We ran r²SCAN+rVV10 on NiCuAl2 in Fm-3m and found that its compression modulus is 162 GPa.

When AgCl (Fm-3m) is measured, the volume is 21.33 Å³/atom (diffraction). We ran r2SCAN on AgCl in P63/mmc and found that its cell volume per atom is 21 Å³/atom.

When MgNb3O5 in P-1 is calculated with r²SCAN+U, the calculated VBM–CBM gap is 1.0 eV.

When the (331) face of cubic Bi2Sn2O7 is calculated with r2SCAN (remark: may be polar), the surface formation energy is 1.1 J/m2.

We ran r2SCAN on Ni3Ge2 in Pmma and found that its compression modulus is 176 GPa.

When BaInNb2O6 in Fm-3m is calculated with r2SCAN, the crystal density is 6.57 g/cm³, the signed distance to the hull of all other phases (positive above) is 137 meV/atom, the cohesive energy of the solid is 6.11 eV/atom and the DOS(E_F) is 0.19 per eV per atom.

When the (120) face of mattagamite (CoTe2) is calculated with r2SCAN, the workfunction is 4.9 eV.

We ran r2SCAN on Ti3O4F in Immm (remark: the magnetic order is undecided) and found that its site magnetic moment (max.) is 0.37 μB, its magnetisation μ_0M is 0.12 T, its magnitude of the spin polarisation P at the Fermi energy is 13 % and its energy by which FM order is favored over the best competing order is 0.0 meV per magnetic atom.

When Co2Al4O9 in P-3c1 is calculated with r2SCAN, the shear modulus of elasticity is 160 GPa and the Young's modulus of elasticity is 399 GPa.

When Rb2LiGaF6 in Fm-3m is calculated with r2SCAN, the enthalpy of formation is -3.1 eV/atom.

When InTeBr in P3m1 is calculated with an independent-particle absorption spectrum (r²SCAN+rVV10, shifted to HSE06's gap), the calculated offset of the absorption edge above E_g is 0.02 eV, the optical anisotropy Δn (589 nm) is 0.244 and the n(589 nm) is 2.68.

When the (0001) face of Ti2SeS3 in P-3m1 is calculated with r2SCAN, the surface formation energy is 0.0 J/m2.

When WSeS in P-3m1 is calculated with r²SCAN+D4, the enthalpy of formation is -0.8 eV/atom.

When MgNiO2 in P4/mmm is calculated with r²SCAN+U, the calculated direct band gap is 3.95 eV.

When Mg2HfZr2 in I4/mmm is calculated with r2SCAN, the calculated VBM–CBM gap is 0.0 eV.

When CsScBr4 in P21/c is calculated with HSE06, the calculated VBM–CBM gap is 4.6 eV.